CoCu<sub>2</sub> in C2/m by DFT-PBE → average of the 12 shortest interatomic distances from the Co site 2.541 Å
ordered Ba<sub>0.5</sub>Sr<sub>0.5</sub>ZrO<sub>3</sub> in Fm-3m by DFT (LDA) → m<sub>h</sub>* (harmonic average over directions) 1.210 m₀
MoTiN<sub>2</sub> in P-6m2 by PET-MAD-S 1.6 (machine-learned potential) → heat of formation -1.2 eV atom⁻¹
Ga<sub>3</sub>Te<sub>2</sub>S in P-3m1, P-3m1 order with 17% unlike pairs by WC (remark: doubtful: it includes the strain energy of another functional's geometry) → heat of formation -0.3 eV atom⁻¹
Zr<sub>2</sub>Ir in I4/mcm, +0.5% biaxial strain in the (001) plane by DFT (LDA) → D(E) averaged from about 0.2 eV below to about 0.2 eV above E<sub>F</sub> 1.127 states/eV per atom, E<sub>strain</sub> 0.953 meV atom⁻¹, average of the two in-plane principal stresses (tension taken as positive) 1.530 GPa
CaFeOS in Pmmm by MACE-MPA-0 (machine-learned potential) → atomic volume 18 Å^3/atom [observed: CaFeOS (P63mc): volume = 17.29 Å³/atom (293 K, diffraction)]
WSTe in P-6m2, -2.4% biaxial strain in the (0001) plane by PET-MAD-S 1.6+D3(BJ) (machine-learned potential) → softest optical mode frequency at q = 0 (negative if unstable) 29.50 cm-1
ordered Mg<sub>0.5</sub>Zn<sub>0.5</sub>Cl<sub>2</sub> in P2/m by GW (G0W0@PBE) → computed bandgap 6.5 eV
ordered InP<sub>0.25</sub>Sb<sub>0.75</sub> in P3m1, +0.8% biaxial strain in the (0001) plane by PET-OMAD-S (machine-learned potential) → E<sub>strain</sub> 1.130 meV atom⁻¹, average of the two in-plane principal stresses (tension taken as positive) 0.694 GPa
MnFe<sub>2</sub>Ni<sub>9</sub> in Cmmm by PET-OMat-S (machine-learned potential) → softest optical mode frequency at q = 0 (negative if unstable) 106.1 cm-1
Sc<sub>5</sub>GaN<sub>6</sub> in C2/m by DFT-r2SCAN → atomic volume 11 Å^3/atom
ordered MoS<sub>1.5</sub>Se<sub>0.5</sub> in P3m1 by r²SCAN+D3(BJ) → computed bandgap 0.5 eV [observed: MoS1.5Se0.5 (alloy, P63/mmc): optical gap = 1.79 eV (1 layer, photoluminescence)]
Ga<sub>3</sub>V<sub>2</sub>As<sub>3</sub> in R32 by DFT-PBEsol → theoretical density 6.936 g cm⁻³, mean nearest-neighbour (NN) spacing 2.565 Å, lattice parameter a 6.511 Å, lattice constant c 10.48 Å, average of the 14 shortest interatomic distances from the Ga site 3.027 Å
HfSnO<sub>4</sub> in Cmmm, -2.4% uniaxial strain along [001] by DFT-PBEsol → softest optical mode frequency at q = 0 (negative if unstable) 120.2 cm-1
BaCd2Sb2 in P-3m1 by PET-OMat-S (machine-learned potential) → compression modulus 35 GPa
ordered Zr<sub>0.25</sub>Ti<sub>0.75</sub>O<sub>2</sub> in P-4m2 by GFN1-xTB (tight binding) → atomic volume 11 Å^3/atom
InI, two-dimensional crystal, -0.5% uniaxial strain in its plane, at right angles to a shortest lattice vector by DFT-PBE (remark: doubtful) → average electron effective mass 0.24 m₀
Li<sub>2</sub>AgBi in Fm-3m by DFT-PBE → computed bandgap 0.0 eV
Bi-2212 (Bi<sub>2</sub>Sr<sub>2</sub>CaCu<sub>2</sub>O<sub>8</sub>) in I4/mmm by DFT (LDA) → atomic volume 14 Å^3/atom
CsCdClI2 in Pmmm, +0.5% biaxial strain in the (010) plane by HSE06@PBE → computed bandgap 2.5 eV
Al2CoCu in P4/mmm, +2.4% uniaxial strain along [110], other dimensions held by MACE-MPA-0 (machine-learned potential) (remark: without LO-TO splitting) → top zone-centre optical mode 330 cm-1
HfSnS<sub>2</sub>Se<sub>2</sub>, two-dimensional crystal by DFT-PBEsol → heat of formation -0.9 eV atom⁻¹
MoSSe, two-dimensional crystal, +2% uniaxial strain in its plane, at right angles to a shortest lattice vector by GFN1-xTB (tight binding) → computed direct band gap 1.288 eV
Sr<sub>5</sub>Cd<sub>4</sub>Al in P4/mmm by DFT-PBEsol (remark: without LO-TO splitting) → top zone-centre optical mode 191 cm-1
AlSb, at 4.5 GPa by DFT-r2SCAN → lattice parameter a 6.031 Å, theoretical density 4.504 g cm⁻³, mean nearest-neighbour (NN) spacing 2.611 Å, smallest first-neighbour distance of antimony 2.611 Å, first-shell Sb bond distance (max.) 2.611 Å, volume change -6.659 % [observed: AlSb (cubic, F-43m) at ambient pressure: density = 4.26 g/cm³ (298 K); AlSb (sphalerite, F-43m) at ambient pressure: a = 6.136 Å (298 K)]
YInSc2Al2N6 in C2 by DFT-PBE → atomic volume 11 Å^3/atom
C15b Laves phase MgCu<sub>4</sub>Sn by DFT-PBE → lattice parameter a 7.095 Å, theoretical density 7.386 g cm⁻³, mean nearest-neighbour (NN) spacing 2.646 Å, smallest first-neighbour distance of tin 2.943 Å, first-shell Sn bond distance (max.) 3.072 Å [observed: a = 7.044 Å (cubic, ordered Cu2Mg (C15) type, X-ray diffraction)]
RuPdNi<sub>2</sub>Ge<sub>4</sub> in Pm, -2.25% biaxial strain in the (001) plane by DFT-PBEsol → D(E) averaged from about 0.2 eV below to about 0.2 eV above E<sub>F</sub> 0.292 states/eV per atom, E<sub>strain</sub> 11.06 meV atom⁻¹, average of the two in-plane principal stresses (tension taken as positive) -5.508 GPa
MnNi<sub>3</sub>F<sub>8</sub> in P2/m, -2.4% biaxial strain in the (001) plane by PET-OMat-S (machine-learned potential) → atomic volume 12 Å^3/atom
InAlSb2 in P-4m2 by PET-OMat-S (machine-learned potential) → G<sub>VRH</sub> 22.41 GPa, VRH-averaged elastic modulus E 57.27 GPa, elastic stiffness constant C<sub>11</sub> 77.88 GPa, elastic stiffness constant C<sub>12</sub> 18.83 GPa, elastic stiffness constant C<sub>13</sub> 33.09 GPa, elastic stiffness constant C<sub>33</sub> 61.09 GPa
L10 MnNi, at 6 GPa by MEAM (force field) → atomic volume 11 Å^3/atom [observed: MnNi (P4/mmm) at ambient pressure: volume = 11.89 Å³/atom (diffraction)]
AlPd<sub>6</sub>Au in P4/mmm by SevenNet-0 (machine-learned potential) (remark: without LO-TO splitting) → top zone-centre optical mode 189 cm-1